Relaxed structures from a DFT study of Nb on Pb's site in Pb2ZrTiO6 (R3m)

They can include metastable forms and reference structures, such as a clean host or a free molecule. Learned potentials proposed many of the starting structures, and made any amorphous part.

A periodic cell (NbO78Pb25Ti13Zr13, atomic moments summing to 0.7 μB), relaxed in r2SCAN:
130
Lattice="11.4679 -3.3105 4.7477 8.6009 1.6552 -9.4954 2.867 8.2762 9.4954" pbc="T T T"
O 9.865 2.539 -7.627
Ti 8.602 1.645 -6.237
O 8.432 3.334 -5.373
O 7.214 0.723 -5.304
O 12.927 0.748 -5.338
O 10.094 0.962 -5.341
Pb 11.561 3.275 -4.926
Zr 11.546 -0.085 -3.968
Zr 17.202 -0.003 -3.862
Zr 8.566 4.849 -3.845
O 18.639 -1.018 -2.891
O 15.617 -0.782 -2.86
O 9.811 -0.45 -2.884
O 11.587 1.704 -2.927
O 17.329 1.747 -2.851
O 12.633 4.249 -2.94
O 12.906 -1.003 -2.842
O 5.739 1.773 -2.82
O 9.79 3.559 -2.835
Pb 14.411 1.624 -2.419
Pb 11.511 6.615 -2.438
Nb 9.635 1.544 -2.104
Ti 11.484 3.257 -1.551
Ti 14.331 -1.68 -1.496
Ti 5.786 3.277 -1.475
Ti 17.211 3.336 -1.479
O 8.624 0.186 -0.708
O 2.813 0.003 -0.556
O 14.258 -0.019 -0.554
O 12.958 2.54 -0.576
O 11.262 5.05 -0.629
O 17.112 4.976 -0.557
O 4.317 2.432 -0.539
O 15.835 2.381 -0.549
O 7.168 2.64 -0.467
O 18.694 2.59 -0.532
O 12.957 7.391 -0.541
O 10.066 7.597 -0.528
O 10.012 2.572 -0.341
Pb 8.68 4.864 -0.05
Pb 11.519 -0.113 0.009
Pb 5.65 -0.008 -0.029
Pb 17.112 0.022 -0.019
Pb 14.332 4.975 -0.025
Zr 8.563 1.644 0.917
Zr 2.843 1.67 0.876
Zr 14.288 1.666 0.888
Zr 11.444 6.588 0.865
Zr 17.206 6.612 0.888
O 11.551 -1.572 1.894
O 10.026 0.646 1.898
O 4.286 0.664 1.877
O 15.723 0.678 1.884
O 6.985 0.831 1.884
O 12.735 0.888 1.928
O 18.377 0.948 1.885
O 20.224 3.317 1.907
O 2.946 3.407 1.918
O 14.461 3.417 1.881
O 7.164 5.631 1.936
O 12.901 5.605 1.855
O 18.663 5.604 1.858
O 9.881 5.81 1.898
O 15.603 5.865 1.872
O 11.582 8.353 1.892
O 8.649 3.382 1.983
Pb 14.309 8.281 2.237
Pb 8.628 -1.676 2.313
Pb 14.394 -1.586 2.311
Pb 17.192 3.237 2.299
Pb 5.765 3.348 2.317
Pb 11.427 3.305 2.333
Pb 8.606 8.268 2.323
Ti 5.753 -0.02 3.246
Ti 11.451 0.011 3.277
Ti 14.326 4.932 3.253
Ti 20.068 4.943 3.26
Ti 8.587 4.966 3.276
O 10.066 -0.935 4.192
O 7.201 -0.742 4.2
O 12.925 -0.736 4.194
O 5.578 1.647 4.188
O 11.311 1.655 4.223
O 17.034 1.679 4.182
O 12.944 4.011 4.177
O 18.655 4.075 4.188
O 4.352 4.224 4.176
O 10.089 4.26 4.228
O 15.784 4.25 4.213
O 8.51 6.627 4.198
O 14.159 6.606 4.173
O 19.909 6.617 4.171
O 7.204 4.069 4.25
Pb 14.38 1.647 4.71
Pb 8.631 1.677 4.736
Pb 17.292 6.53 4.689
Pb 5.792 6.647 4.719
Pb 11.389 6.647 4.677
Pb 22.914 6.589 4.721
Zr 5.72 3.301 5.644
Zr 17.22 3.274 5.629
Zr 11.481 3.34 5.667
Zr 8.644 8.329 5.662
O 15.612 2.533 6.633
O 9.884 2.553 6.641
O 11.696 5.143 6.622
O 17.316 5.054 6.626
O 10.023 7.217 6.62
O 4.345 7.321 6.645
O 7.062 7.45 6.616
O 7.153 2.303 6.66
O 12.909 2.352 6.684
O 5.82 5.047 6.659
Pb 8.538 5.074 7.038
Pb 11.449 -0.015 7.064
Pb 14.361 4.877 7.065
Ti 14.32 1.625 8.03
Ti 5.718 6.643 8
Ti 11.465 6.661 7.987
O 14.222 3.313 8.945
O 15.824 5.698 8.948
O 7.234 5.896 8.93
O 18.678 5.855 8.941
O 12.986 5.986 8.915
O 12.981 0.691 9.018
O 10.125 5.824 8.973
Pb 11.457 3.197 9.495
Zr 14.333 4.941 10.389
O 12.746 4.179 11.38
O 8.687 6.7 11.393

A periodic cell (NbO78Pb25Ti13Zr13, charge +2, atomic moments summing to 0.7 μB), relaxed in r2SCAN:
130
Lattice="11.4679 -3.3105 4.7477 8.6009 1.6552 -9.4954 2.867 8.2762 9.4954" pbc="T T T"
O 9.819 2.616 -7.645
Ti 8.566 1.675 -6.249
O 7.247 0.682 -5.361
O 10.115 1.003 -5.362
O 12.933 0.75 -5.263
O 8.412 3.335 -5.318
Pb 11.47 3.317 -4.79
Zr 17.141 0.014 -3.869
Zr 11.31 0.061 -3.829
Zr 8.583 4.912 -3.828
O 6.244 1.693 -2.96
O 18.572 -1.021 -2.861
O 15.541 -0.757 -2.89
O 11.698 1.821 -2.892
O 12.788 -0.926 -2.826
O 9.599 -0.254 -2.758
O 17.322 1.76 -2.838
O 10.077 4.028 -2.836
O 12.752 4.276 -2.821
Pb 14.193 1.668 -2.45
Pb 11.434 6.503 -2.464
Nb 7.966 1.026 -2.164
Ti 14.269 -1.619 -1.506
Ti 11.367 3.255 -1.483
Ti 17.168 3.299 -1.478
Ti 5.688 3.362 -1.527
O 7.333 2.389 -0.788
O 14.171 0.013 -0.564
O 4.424 2.3 -0.582
O 10.087 2.297 -0.558
O 17.041 4.98 -0.561
O 12.919 7.33 -0.596
O 2.687 -0.009 -0.536
O 8.39 -0.008 -0.515
O 15.837 2.386 -0.499
O 12.94 2.582 -0.54
O 18.666 2.607 -0.539
O 11.286 4.941 -0.523
O 10.01 7.543 -0.52
Pb 17.238 0.096 -0.114
Pb 8.654 5.063 -0.055
Pb 5.586 -0.021 -0.015
Pb 11.442 0.027 -0.05
Pb 14.271 4.897 -0.033
Zr 14.322 1.637 0.897
Zr 2.83 1.693 0.869
Zr 8.586 1.684 0.923
Zr 11.476 6.639 0.86
Zr 17.141 6.629 0.89
O 11.573 -1.563 1.911
O 15.768 0.532 1.894
O 4.24 0.653 1.907
O 9.997 0.661 1.917
O 12.713 0.897 1.885
O 6.945 0.965 1.875
O 18.392 0.988 1.874
O 2.993 3.437 1.889
O 14.38 3.383 1.9
O 20.165 3.394 1.886
O 8.656 3.46 1.853
O 12.892 5.644 1.915
O 18.592 5.585 1.86
O 15.608 5.82 1.931
O 9.882 5.915 1.895
O 11.61 8.395 1.868
O 7.204 5.744 1.951
Pb 8.648 8.326 2.209
Pb 14.194 -1.669 2.29
Pb 8.54 -1.637 2.306
Pb 5.702 3.295 2.301
Pb 11.555 3.319 2.281
Pb 17.25 3.426 2.261
Pb 14.288 8.325 2.318
Ti 8.566 4.949 3.233
Ti 20.062 4.993 3.25
Ti 5.682 0.007 3.268
Ti 11.424 0.02 3.27
Ti 14.323 4.995 3.286
O 10.075 -0.908 4.223
O 7.204 -0.675 4.188
O 12.948 -0.705 4.175
O 5.56 1.684 4.194
O 11.343 1.67 4.219
O 12.936 4.04 4.19
O 18.655 4.034 4.176
O 7.227 4.057 4.188
O 15.77 4.193 4.208
O 4.342 4.291 4.21
O 10.107 4.273 4.155
O 19.897 6.638 4.176
O 17.128 1.542 4.283
O 8.613 6.598 4.273
O 14.152 6.627 4.267
Pb 11.287 6.589 4.512
Pb 11.451 -3.27 4.7
Pb 8.591 1.649 4.723
Pb 14.311 1.737 4.714
Pb 5.563 6.567 4.677
Pb 17.075 6.699 4.717
Zr 8.432 8.244 5.506
Zr 5.705 3.307 5.633
Zr 11.438 3.334 5.62
Zr 17.22 3.331 5.631
O 7.199 2.376 6.64
O 12.915 2.391 6.637
O 9.885 2.582 6.647
O 15.607 2.587 6.638
O 5.892 5.091 6.619
O 17.189 5.095 6.623
O 11.556 5.206 6.56
O 4.301 7.302 6.614
O 10.025 7.55 6.738
O 6.992 7.58 6.678
Pb 11.435 0.026 7.05
Pb 8.442 4.859 7.048
Pb 14.472 4.88 7.015
Ti 14.296 1.657 8.003
Ti 11.443 6.466 8
Ti 5.683 6.624 8.001
O 12.927 0.766 8.943
O 14.25 3.325 8.941
O 15.803 5.709 8.949
O 12.942 5.932 8.916
O 18.663 5.937 8.926
O 10.084 5.683 8.954
O 7.176 5.9 8.957
Pb 11.412 3.215 9.47
Zr 14.281 4.968 10.387
O 12.698 4.209 11.384
O 8.71 6.714 11.42

A periodic cell (NbO78Pb25Ti13Zr13, charge +2, atomic moments summing to 0.7 μB), relaxed in r2SCAN:
130
Lattice="11.4679 -3.3105 4.7477 8.6009 1.6552 -9.4954 2.867 8.2762 9.4954" pbc="T T T"
Pb 8.597 1.665 -9.472
O 9.882 2.539 -7.65
Ti 8.597 1.643 -6.165
O 10.241 1.019 -5.364
O 8.549 3.359 -5.325
O 13.011 0.722 -5.237
O 7.503 0.773 -4.926
Pb 11.487 3.288 -4.764
Zr 11.371 0.044 -3.822
Zr 17.203 -0.043 -3.819
Zr 8.633 4.886 -3.807
O 15.568 -0.762 -2.891
O 9.58 -0.327 -2.892
O 6.09 1.625 -2.87
O 6.973 4.211 -2.915
O 12.828 -1.007 -2.823
O 17.359 1.741 -2.843
O 11.72 1.766 -2.83
O 10.127 4.007 -2.8
O 12.814 4.193 -2.834
O 18.628 -1.02 -2.747
Pb 14.264 1.676 -2.442
Pb 11.48 6.502 -2.419
Nb 7.925 0.982 -2.31
Ti 14.285 -1.636 -1.506
Ti 5.721 3.315 -1.528
Ti 11.446 3.26 -1.456
Ti 17.227 3.274 -1.467
O 7.422 2.357 -0.875
O 2.773 -0.006 -0.551
O 8.473 0.011 -0.627
O 14.21 -0.025 -0.549
O 4.489 2.316 -0.514
O 15.902 2.327 -0.496
O 13.037 2.579 -0.538
O 18.711 2.573 -0.533
O 17.102 4.948 -0.536
O 11.424 4.957 -0.538
O 12.94 7.387 -0.525
O 10.055 7.495 -0.508
O 10.228 2.368 -0.411
Pb 17.257 0.076 -0.101
Pb 8.675 5.013 -0.079
Pb 5.617 -0.047 -0.021
Pb 11.486 0.03 -0.03
Pb 14.286 4.897 -0.02
Zr 14.366 1.627 0.907
Zr 2.866 1.67 0.881
Zr 8.62 1.65 0.864
Zr 11.498 6.637 0.911
Zr 17.186 6.602 0.911
O 6.985 0.906 1.825
O 8.551 3.417 1.838
O 9.949 5.747 1.85
O 11.618 -1.58 1.901
O 15.806 0.526 1.917
O 4.28 0.642 1.935
O 10.009 0.621 1.918
O 12.745 0.884 1.881
O 2.968 3.416 1.907
O 14.443 3.364 1.909
O 20.195 3.374 1.905
O 12.939 5.609 1.918
O 18.634 5.569 1.897
O 7.288 5.819 1.922
O 15.658 5.794 1.953
O 11.57 8.336 2.021
Pb 8.4 8.139 2.127
Pb 8.619 -1.656 2.34
Pb 14.213 -1.699 2.295
Pb 5.761 3.222 2.307
Pb 11.568 3.344 2.276
Pb 17.265 3.416 2.273
Pb 14.355 8.359 2.328
Ti 8.611 4.903 3.222
Ti 5.755 -0.033 3.272
Ti 11.461 0.002 3.272
Ti 14.345 4.987 3.291
Ti 20.096 4.965 3.265
O 10.132 -0.958 4.235
O 7.275 -0.712 4.185
O 12.999 -0.729 4.164
O 11.399 1.628 4.234
O 5.67 1.66 4.181
O 12.973 4.01 4.192
O 18.704 4.027 4.196
O 7.231 4.106 4.198
O 4.358 4.236 4.222
O 10.095 4.178 4.153
O 15.812 4.178 4.215
O 8.71 6.632 4.175
O 19.982 6.602 4.22
O 17.231 1.524 4.271
O 14.195 6.609 4.271
Pb 11.364 6.673 4.566
Pb 8.627 1.599 4.739
Pb 14.273 1.703 4.72
Pb 5.556 6.527 4.682
Pb 17.114 6.668 4.713
Zr 8.427 8.194 5.49
Zr 5.746 3.281 5.64
Zr 11.457 3.328 5.626
Zr 17.201 3.268 5.601
O 12.957 2.402 6.64
O 17.326 5.049 6.612
O 11.582 5.178 6.574
O 4.331 7.301 6.635
O 7.007 7.483 6.64
O 7.242 2.36 6.657
O 15.651 2.537 6.659
O 9.929 2.552 6.67
O 5.857 5.046 6.663
O 9.98 7.458 6.769
Pb 14.452 4.844 7.035
Pb 11.49 -0.011 7.073
Pb 8.462 4.841 7.074
Ti 14.335 1.614 8.017
Ti 11.464 6.449 8.007
Ti 5.712 6.606 8.017
O 15.853 5.666 8.947
O 12.986 5.908 8.899
O 18.723 5.899 8.886
O 12.949 0.784 8.966
O 14.305 3.305 8.95
O 10.126 5.672 8.985
O 7.214 5.864 8.958
Pb 11.458 3.178 9.481
Zr 14.308 4.945 10.392
O 12.737 4.187 11.395
O 8.723 6.693 11.43

A periodic cell (NbO36Pb11Ti6Zr6, charge +2, atomic moments summing to 0.8 μB), relaxed in r2SCAN with forces of up to 0.14 eV/Å left:
60
Lattice="5.7339 -6.621 -4.7477 -2.867 8.2762 -4.7477 5.7339 6.621 4.7477" pbc="T T T"
O 4.273 2.395 -7.54
Ti 2.871 1.619 -6.213
O 5.605 -1.63 -5.306
O 2.91 3.349 -5.33
O 1.292 5.71 -5.255
O 7.073 5.658 -5.308
O 4.272 5.855 -5.339
O 4.023 0.764 -5.059
Pb 3.092 -1.628 -5.04
Pb 5.685 3.381 -4.897
Zr 5.915 -0.06 -4.01
Zr 2.889 4.904 -3.876
Zr 8.552 5.005 -3.899
O 7.404 -0.777 -2.904
O 5.359 1.668 -2.916
O 4.478 4.236 -2.891
O 2.718 6.705 -2.885
O 1.622 9.212 -2.928
O 7.289 9.273 -2.934
O 1.887 -0.282 -2.847
O 7.133 3.895 -2.837
O 1.325 4.14 -2.783
O 8.46 6.739 -2.825
O 4.337 8.924 -2.82
O 4.361 -0.773 -2.74
Pb 0.163 6.465 -2.657
Pb 8.737 1.726 -2.559
Pb 5.737 -3.481 -2.51
Pb 5.67 6.787 -2.519
Nb 3.543 1.012 -2.298
Ti 5.762 3.355 -1.557
Ti 2.83 -1.788 -1.523
Ti 8.583 -1.616 -1.513
Ti 0.06 3.264 -1.548
Ti 2.881 8.313 -1.524
O 4.047 2.387 -0.874
O 6.981 7.606 -0.667
O 3.007 0.033 -0.602
O 6.954 2.316 -0.551
O 9.865 2.628 -0.639
O 1.34 7.566 -0.614
O 2.953 9.918 -0.554
O 4.216 12.558 -0.58
O 8.705 -0.016 -0.523
O 4.198 7.338 -0.524
O 1.208 2.391 -0.434
O 5.729 4.865 -0.45
Pb 5.805 -0.055 -0.063
Pb 11.399 0.059 -0.052
Pb 3.13 5.035 -0.109
Pb 5.68 9.923 -0.107
Zr 2.831 1.65 0.85
Zr 8.552 1.727 0.802
Zr 5.882 6.674 0.896
O 2.947 3.415 1.822
O 8.498 3.543 1.813
O 4.363 10.839 1.842
O 4.421 5.691 1.931
O 5.533 8.435 1.864
Pb 5.522 3.288 2.228

A periodic cell (NbO78Pb25Ti13Zr13, charge +2, atomic moments summing to 0.7 μB), relaxed in r2SCAN:
130
Lattice="11.4679 -3.3105 4.7477 8.6009 1.6552 -9.4954 2.867 8.2762 9.4954" pbc="T T T"
O 10.042 2.308 -7.53
Ti 8.627 1.634 -6.201
O 7.01 0.993 -5.38
O 15.678 0.699 -5.301
O 12.813 0.959 -5.35
O 8.686 3.346 -5.327
O 9.792 0.739 -5.075
Pb 11.387 3.347 -4.885
Zr 11.653 -0.079 -4.01
Zr 17.22 0.022 -3.876
Zr 8.568 4.882 -3.827
O 15.792 -1.036 -2.856
O 13.098 -0.779 -2.864
O 18.808 -0.753 -2.918
O 11.075 1.64 -2.907
O 5.491 1.803 -2.867
O 17.091 1.756 -2.85
O 12.86 3.846 -2.87
O 10.232 4.224 -2.923
O 7.072 4.041 -2.806
Pb 11.349 6.666 -2.464
Pb 14.41 1.68 -2.447
Nb 9.273 0.97 -2.279
Ti 14.372 -1.675 -1.481
Ti 5.772 3.249 -1.477
Ti 11.467 3.324 -1.548
Ti 17.205 3.306 -1.487
O 9.794 2.362 -0.864
O 8.759 -0.005 -0.612
O 12.742 2.311 -0.585
O 4.167 2.608 -0.581
O 15.675 2.563 -0.591
O 9.993 7.338 -0.57
O 12.873 7.465 -0.565
O 2.96 -0.035 -0.524
O 14.453 -0.032 -0.535
O 18.572 2.437 -0.53
O 11.443 4.845 -0.516
O 17.216 4.958 -0.54
O 6.985 2.351 -0.448
Pb 5.715 -0.007 -0.071
Pb 11.574 -0.071 -0.011
Pb 17.163 -0.001 -0.037
Pb 8.599 4.987 -0.011
Pb 14.362 5.034 -0.044
Zr 2.86 1.633 0.892
Zr 8.588 1.647 0.864
Zr 14.312 1.671 0.871
Zr 11.454 6.632 0.887
Zr 17.248 6.586 0.871
O 4.503 0.94 1.846
O 10.205 0.882 1.829
O 8.594 3.389 1.846
O 11.347 -1.6 1.907
O 7.198 0.592 1.878
O 12.901 0.644 1.922
O 15.876 0.949 1.882
O 2.749 3.405 1.893
O 14.26 3.431 1.881
O 19.986 3.374 1.895
O 9.99 5.682 1.918
O 7.298 5.788 1.917
O 13.005 5.819 1.873
O 15.678 5.777 1.889
O 18.795 5.826 1.897
O 11.362 8.355 1.939
Pb 14.487 8.131 2.141
Pb 8.67 -1.645 2.287
Pb 14.404 -1.617 2.296
Pb 17.194 3.143 2.294
Pb 5.706 3.29 2.294
Pb 11.383 3.305 2.307
Pb 8.633 8.33 2.314
Ti 5.78 -0.004 3.223
Ti 14.332 4.886 3.235
Ti 11.475 0.004 3.264
Ti 8.607 4.992 3.289
Ti 20.059 4.955 3.251
O 9.944 -0.734 4.148
O 5.873 1.637 4.162
O 11.543 1.658 4.207
O 17.264 1.652 4.204
O 4.217 3.984 4.187
O 9.988 4.037 4.179
O 15.715 4.084 4.203
O 7.147 4.178 4.2
O 12.832 4.228 4.179
O 18.608 4.217 4.226
O 14.293 6.624 4.184
O 20.156 6.602 4.185
O 12.783 -0.93 4.255
O 8.744 6.603 4.278
Pb 11.599 6.62 4.537
Pb 11.476 -3.273 4.742
Pb 14.35 1.584 4.696
Pb 8.582 1.71 4.694
Pb 17.378 6.514 4.686
Pb 5.861 6.674 4.735
Zr 5.683 3.287 5.611
Zr 11.463 3.307 5.636
Zr 17.217 3.267 5.636
Zr 8.717 8.33 5.666
O 15.705 2.372 6.646
O 7.278 2.515 6.616
O 5.738 5.021 6.631
O 17.078 5.033 6.646
O 11.365 5.179 6.56
O 4.486 7.442 6.626
O 10.495 7.968 6.629
O 9.978 2.393 6.657
O 13.008 2.544 6.665
O 7.251 7.307 6.665
O 12.955 7.472 6.743
Pb 14.493 4.833 7.043
Pb 8.384 4.873 7.007
Pb 11.453 -0.016 7.059
Ti 14.31 1.641 8.005
Ti 11.476 6.435 7.991
Ti 5.716 6.618 8.005
O 14.428 3.292 8.939
O 15.735 5.845 8.938
O 9.965 5.918 8.906
O 12.839 0.918 8.95
O 7.099 5.688 8.95
O 12.825 5.665 8.966
O 18.581 5.673 8.975
Pb 11.507 3.179 9.469
Zr 14.371 4.934 10.39
O 12.918 3.923 11.383
O 8.416 6.713 11.353

A periodic cell (NbO36Pb11Ti6Zr6, charge +3), relaxed in HSE06 with forces of up to 0.13 eV/Å left:
60
Lattice="5.7339 -6.621 -4.7477 -2.867 8.2762 -4.7477 5.7339 6.621 4.7477" pbc="T T T"
O 4.15 2.522 -7.68
Ti 2.848 1.651 -6.261
O 4.354 0.966 -5.387
O 2.735 3.341 -5.43
O 7.228 5.819 -5.377
O 1.532 5.891 -5.386
O 5.609 -1.686 -5.191
O 4.427 5.662 -5.187
Pb 5.628 3.283 -4.874
Pb 2.929 -1.511 -4.775
Pb 2.936 8.088 -4.72
Zr 5.812 0.044 -3.885
Zr 2.671 4.894 -3.905
Zr 8.519 5.018 -3.878
O 3.135 -3.084 -2.902
O 3.937 -0.071 -2.87
O 3.745 3.372 -2.906
O 6.848 4.238 -2.932
O 1.039 4.269 -2.941
O 8.619 6.725 -2.866
O 7.183 8.988 -2.869
O 5.709 1.806 -2.778
O 2.932 6.603 -2.849
O 1.474 8.98 -2.776
O 4.25 9.102 -2.847
O 7.129 -0.918 -2.746
Pb 5.657 -3.371 -2.487
Pb 8.833 1.452 -2.525
Pb -0.025 6.703 -2.48
Pb 5.665 6.807 -2.499
Nb 3.561 1.693 -2.022
Ti -0.2 3.438 -1.655
Ti 8.527 -1.683 -1.456
Ti 6.047 3.356 -1.493
Ti 2.863 8.328 -1.453
Ti 2.776 -1.652 -1.435
O 2.022 2.262 -1.047
O 7.401 2.726 -0.558
O 5.548 4.889 -0.561
O 4.306 7.488 -0.58
O 3 -0.03 -0.512
O 8.589 -0.037 -0.525
O 4.584 2.202 -0.526
O 10.272 2.322 -0.502
O 1.469 7.45 -0.461
O 7.189 7.417 -0.533
O 2.869 9.913 -0.501
O 4.41 12.357 -0.455
Pb 5.669 9.804 -0.161
Pb 11.386 0.061 -0.083
Pb 2.952 5.015 -0.055
Zr 2.875 1.603 0.924
Zr 8.633 1.722 0.883
Zr 5.792 6.611 0.875
O 2.968 3.412 1.811
O 4.136 5.855 1.831
O 5.572 8.411 1.79
O 7.13 5.601 1.971
O 4.13 10.679 2.115
Pb 5.62 3.378 2.278

A periodic cell (NbO36Pb11Ti6Zr6, charge +2, net moment 1 μB), relaxed in HSE06 with forces of up to 0.17 eV/Å left:
60
Lattice="5.7339 -6.621 -4.7477 -2.867 8.2762 -4.7477 5.7339 6.621 4.7477" pbc="T T T"
O 4.205 2.461 -7.647
Ti 2.831 1.632 -6.221
O 2.786 3.36 -5.404
O 7.252 5.896 -5.36
O 5.562 -1.649 -5.282
O 4.301 0.969 -5.294
O 1.498 5.958 -5.322
O 4.435 5.667 -5.212
Pb 5.532 3.268 -4.888
Pb 2.946 -1.535 -4.822
Pb 2.917 8.094 -4.719
Zr 5.92 -0.083 -3.97
Zr 8.467 4.995 -3.865
Zr 2.769 4.842 -3.838
O 3.084 -3.117 -2.851
O 4.106 -0.422 -2.931
O 4.005 3.49 -2.881
O 6.868 4.141 -2.927
O 1.124 4.255 -2.876
O 1.499 8.914 -2.909
O 7.207 9.029 -2.887
O 4.262 9.051 -2.853
O 7.207 -1.009 -2.798
O 5.662 1.636 -2.781
O 3.03 6.584 -2.844
O 8.636 6.7 -2.819
Pb 8.858 1.71 -2.471
Pb -0.129 6.563 -2.503
Pb 5.592 6.859 -2.483
Pb 5.672 -3.385 -2.428
Nb 3.771 1.42 -2.208
Ti 2.809 -1.687 -1.506
Ti 8.554 -1.627 -1.453
Ti 0.108 3.26 -1.487
Ti 5.886 3.396 -1.481
Ti 2.845 8.341 -1.485
O 2.927 0.207 -0.789
O 4.373 2.379 -0.596
O 10.093 2.405 -0.55
O 1.485 2.593 -0.567
O 5.556 4.947 -0.575
O 2.818 9.96 -0.606
O 8.577 -0.027 -0.514
O 7.23 2.65 -0.536
O 1.475 7.448 -0.527
O 7.199 7.416 -0.533
O 4.309 7.556 -0.542
O 4.428 12.464 -0.458
Pb 11.364 0.047 -0.032
Pb 3.043 4.949 -0.042
Pb 5.539 9.948 -0.021
Zr 2.853 1.624 0.887
Zr 8.596 1.728 0.876
Zr 5.803 6.659 0.9
O 3.072 3.367 1.861
O 7.188 5.623 1.887
O 4.212 5.809 1.851
O 5.664 8.396 1.909
O 4.168 10.623 1.861
Pb 5.554 3.425 2.257

A periodic cell (NbO36Pb11Ti6Zr6, charge +1, net moment 2 μB), relaxed in HSE06 with forces of up to 0.11 eV/Å left:
60
Lattice="5.7339 -6.621 -4.7477 -2.867 8.2762 -4.7477 5.7339 6.621 4.7477" pbc="T T T"
O 4.182 2.465 -7.638
Ti 2.844 1.651 -6.221
O 2.761 3.358 -5.384
O 7.233 5.888 -5.351
O 5.56 -1.642 -5.277
O 4.3 0.96 -5.302
O 1.503 5.944 -5.324
O 4.425 5.66 -5.206
Pb 5.604 3.308 -4.855
Pb 2.948 -1.563 -4.791
Pb 2.883 8.125 -4.717
Zr 5.878 -0.059 -3.925
Zr 8.493 4.995 -3.865
Zr 2.774 4.866 -3.836
O 3.076 -3.131 -2.862
O 4.104 -0.478 -2.914
O 4.045 3.588 -2.861
O 1.14 4.238 -2.87
O 6.871 4.194 -2.924
O 1.463 8.913 -2.891
O 7.19 9.03 -2.884
O 4.207 9.102 -2.853
O 7.186 -1.012 -2.786
O 5.743 1.675 -2.777
O 3.009 6.617 -2.842
O 8.624 6.714 -2.824
Pb 8.842 1.674 -2.46
Pb -0.103 6.607 -2.469
Pb 5.651 -3.367 -2.419
Pb 5.647 6.793 -2.438
Nb 3.735 1.49 -2.204
Ti 2.803 -1.652 -1.496
Ti 8.545 -1.647 -1.455
Ti 0.086 3.278 -1.477
Ti 5.84 3.353 -1.495
Ti 2.84 8.317 -1.482
O 2.899 0.148 -0.721
O 10.079 2.402 -0.557
O 5.55 4.994 -0.604
O 2.769 9.959 -0.596
O 8.561 -0.019 -0.527
O 4.374 2.446 -0.489
O 1.455 2.593 -0.549
O 7.216 2.657 -0.537
O 1.463 7.424 -0.537
O 7.184 7.419 -0.54
O 4.3 7.566 -0.547
O 4.405 12.454 -0.475
Pb 11.365 0.04 -0.013
Pb 3.045 4.936 -0.037
Pb 5.571 9.934 0
Zr 2.847 1.631 0.87
Zr 8.571 1.717 0.879
Zr 5.798 6.642 0.898
O 3.041 3.372 1.895
O 7.172 5.612 1.891
O 4.185 5.825 1.85
O 5.662 8.397 1.895
O 4.187 10.633 1.865
Pb 5.564 3.367 2.276

A periodic cell (NbO36Pb11Ti6Zr6, net moment 1 μB), relaxed in HSE06 with forces of up to 0.10 eV/Å left:
60
Lattice="5.7339 -6.621 -4.7477 -2.867 8.2762 -4.7477 5.7339 6.621 4.7477" pbc="T T T"
O 4.195 2.414 -7.616
Pb 2.696 4.785 -7.237
Ti 2.881 1.621 -6.227
O 2.761 3.351 -5.38
O 7.286 5.93 -5.363
O 5.548 -1.678 -5.283
O 4.302 0.914 -5.324
O 1.524 5.956 -5.31
O 4.478 5.68 -5.124
Pb 5.757 3.294 -4.912
Pb 2.985 -1.652 -4.813
Pb 2.876 8.058 -4.718
Zr 5.913 -0.121 -3.941
Zr 2.818 4.832 -3.852
Zr 8.542 4.992 -3.894
O 6.873 4.277 -2.991
O 3.112 -3.134 -2.878
O 4.158 -0.484 -2.899
O 5.844 1.679 -2.939
O 1.175 4.209 -2.873
O 1.434 8.849 -2.932
O 7.239 9.117 -2.902
O 4.056 3.569 -2.834
O 3.011 6.584 -2.814
O 8.548 6.723 -2.842
O 4.183 9.106 -2.821
O 7.211 -1.004 -2.745
Pb 8.836 1.647 -2.451
Pb 5.782 6.631 -2.46
Pb 0.022 6.676 -2.481
Nb 3.921 1.51 -2.143
Ti 5.799 3.263 -1.574
Ti 8.539 -1.695 -1.469
Ti 2.832 -1.631 -1.509
Ti 0.085 3.262 -1.478
Ti 2.9 8.292 -1.493
O 2.943 0.171 -0.742
O 10.066 2.429 -0.571
O 5.518 5.088 -0.637
O 1.448 7.377 -0.603
O 7.167 7.449 -0.559
O 2.694 9.96 -0.619
O 8.629 -0.011 -0.52
O 1.402 2.58 -0.483
O 7.236 2.591 -0.539
O 4.258 7.595 -0.485
O 4.434 12.464 -0.488
O 4.278 2.54 -0.382
Pb 3.157 4.939 -0.127
Pb 11.317 0.021 -0.034
Pb 5.636 9.889 0.019
Zr 2.826 1.643 0.877
Zr 8.523 1.676 0.854
Zr 5.834 6.614 0.883
O 4.221 5.769 1.828
O 4.195 10.599 1.848
O 7.2 5.585 1.881
O 5.681 8.375 1.898
O 3.022 3.321 2.02
Pb 5.555 3.389 2.255
